Simulation summary

According to DFT (PBE), MnFeNi$_{2}$ (space group Pmmm, No. 47) has a lattice constant a of 2.626 Å, a b-axis length of 3.431 Å, a c-axis length of 5.256 Å, a density of 8.001 g/cm^3, an average distance from each atom to its closest neighbor of 2.522 Å and a shortest Mn–neighbor distance in the first coordination shell of 2.542 Å.
According to DFT (PBEsol), MoGeSi (space group I4mm, No. 107) (+1.6% biaxial strain parallel to (001)) has a lattice constant a of 3.298 Å, a c-axis length of 7.958 Å, a density of 7.547 g/cm^3, an average distance from each atom to its closest neighbor of 2.613 Å, a shortest Ge–neighbor distance in the first coordination shell of 2.597 Å and a largest Ge–ligand distance in the first coordination shell of 2.711 Å.
At the DFT (PBEsol) level, wurtzite AlN (+1.6% biaxial strain parallel to (10$\bar{1}$0)) (remark: without LO-TO splitting) shows a highest optical phonon frequency at Γ of 696 cm-1. In the lab, AlN (F-43m) shows a highest zone-centre phonon of 646 cm⁻¹ (film, infrared spectroscopic ellipsometry).
At the r2SCAN meta-GGA level, HfSn$_{3}$O$_{8}$ (space group P$\bar{4}$m2, No. 115) shows an atomic volume of 11.3 Å3/atom.
According to DFT (PBE), DyFe6Ge6 (space group Cmcm, orthorhombic) has a lattice constant a of 8.167 Å, a b-axis length of 17.69 Å and a c-axis length of 5.112 Å. Experiment gives DyFe6Ge6 (Cmcm) a = 8.119, b = 17.67, c = 5.119 Å (single crystal, 250 K, single-crystal X-ray diffraction, on the paper's own axes).
At the DFT (PBEsol) level, bcc Cs shows a C$_{44}$ of 1.46 GPa and a Poisson's ratio (Voigt–Reuss–Hill average) of 0.350. Measurements on it find a C44 of 1.48 GPa (bcc, single crystal, 78 K) and a Poisson's ratio of 0.3 (bcc).
According to MACE-MPA-0 (machine-learned potential), anti-CdCl2-type Cs2O (space group R-3m) (-3.6% biaxial strain in the (0001) plane) (remark: doubtful: it relaxed to a cell whose proportions differ from the given one's by over 8%) has an E$_{strain}$ of 7.992 meV per atom and a direction-averaged in-plane stress σ$_{ip}$ (positive for tension) of -1.029 GPa.
According to r2SCAN meta-GGA, GeScSbTe$_{4}$ (space group R3m, No. 160) (remark: doubtful: the gap is so narrow that the bands may be inverted) has a CBM effective mass of 0.21 m₀.
At the rev-vdW-DF2 level, AlBN$_{2}$ (space group P$\bar{6}$m2, No. 187) (remark: doubtful: two programs disagree under rev-vdW-DF2) shows an atomic volume of 12.4 Å3/atom.
At the DFT-LDA level, TiV$_{3}$O$_{8}$ (space group Cm, No. 8) (-1.2% biaxial strain parallel to (001)) shows a magnetization M of 0.25 μ_B/atom.
At the HSE06@PBE level, PbZnSe$_{2}$ (space group P3m1, No. 156) shows a calculated E$_{g}$^dir of 1.839 eV.
According to DFT (PBEsol), CdZnSc$_{4}$O$_{8}$ (space group F$\bar{4}$3m, No. 216) has a reciprocal of the direction-averaged inverse hole effective mass of 0.912 m₀, a shear modulus (VRH average) of 64.07 GPa, an aggregate Young's modulus Y (VRH) of 169.2 GPa, a C$_{11}$ of 219.0 GPa and a C$_{12}$ of 125.5 GPa.
At the DFT (PBE) level, ZrCuAl$_{2}$ (space group P4/nmm, No. 129) shows an atomic volume of 16.8 Å3/atom.
According to DFT-LDA, InGaSSe (space group P3m1, No. 156) has a calculated E$_{g}$^dir of 0.521 eV.
At the PET-OMat-S (machine-learned potential) level, Pd3Cd7 (space group Im-3m) shows an aggregate compressional wave velocity V$_{P}$ of 2.871 km s⁻¹, a v$_{t}$ (polycrystal) of 0.852 km s⁻¹ and a Θ$_{D}$ (elastic) of 103.4 K.
At the DFT (PBEsol) level, H$_{2}$CdSnO$_{4}$ (space group Pm, No. 6) shows a CBM effective mass of 0.24 m₀.
At the DFT (PBEsol) level, stannite Cu$_{2}$ZnSiTe$_{4}$ (space group I$\bar{4}$2m, No. 121) shows an atomic volume of 26.0 Å3/atom.
At the PET-OMAD-S (machine-learned potential) level, diamond cubic Si (space group Fd$\bar{3}$m, No. 227) (remark: without LO-TO splitting) shows a highest optical phonon frequency at Γ of 506 cm-1. Experimentally, Si (Fd-3m) has a highest zone-centre phonon of 520.9 cm⁻¹ (Raman).
According to PBE+D3(BJ), Bi3TeSe2 (space group P-3m1) (-1.5% biaxial strain in the (0001) plane) has an atomic volume of 30.0 Å3/atom.
At the HSE06@PBE level, Y$_{3}$GaAs$_{4}$ (space group P3m1, No. 156) (under 8 GPa pressure) (remark: doubtful: the step to a band edge, which was taken from another method's bands, may not hold here) shows a calculated bandgap of 0.67 eV.
According to DFT (PBE), Pb$_{2}$ScTaO$_{6}$ (space group Amm2, No. 38) has an atomic volume of 14.2 Å3/atom.
According to PBE0, Hf$_{2}$TiS$_{3}$Se$_{3}$ (space group P3m1, No. 156) has a calculated E$_{g}$^dir of 1.668 eV.
According to DFT (PBEsol), defect chalcopyrite HgGa$_{2}$Se$_{4}$ (under uniaxial strain of +1.5% in the [001] direction, other dimensions fixed) (remark: without LO-TO splitting) has a highest optical phonon frequency at Γ of 251 cm-1.
At the DFT (PBEsol) level, CsInSeTe (space group Fmmm, No. 69) shows a CBM effective mass of 0.36 m₀.
At the PET-MAD-S 1.6 (machine-learned potential) level, ScInN$_{2}$ (space group R$\bar{3}$m, No. 166) shows a lowest zone-centre optic mode frequency (negative when imaginary) of 155.8 cm-1.
According to DFT (PBEsol), InCuO (space group C2/c, No. 15) (under 2.5 GPa pressure) has an atomic volume of 16.9 Å3/atom.
According to DFT (PBE), TbFe6In4Si2 (space group P6/mmm, hexagonal) has an atomic volume of 15.6 Å3/atom.
At the SevenNet-l3i5 (machine-learned potential) level, Re$_{3}$Mn$_{3}$In$_{2}$C$_{2}$ (space group P4mm, No. 99) (remark: not the ground state) shows a lowest zone-centre optic mode frequency (negative when imaginary) of -45.09 cm-1.
According to mBJ, MgCdZn2S4 (space group P3m1) (-0.5% biaxial strain in the (0001) plane) has a calculated E$_{g}$^dir of 3.341 eV.
At the PBEsol+D3 level, CdMg3O4 (space group P3m1) (+1.8% shear strain between [0001] and [11-20]) shows a CBM effective mass of 0.30 m₀.
According to PBE+D3(BJ), InTe (space group C2/m, No. 12) has a lowest zone-centre optic mode frequency (negative when imaginary) of 44.69 cm-1.
At the DFT (PBE) level, WP (space group P$\bar{6}$m2, No. 187) (+3% biaxial strain parallel to (0001)) (remark: without LO-TO splitting) shows a highest optical phonon frequency at Γ of 382 cm-1.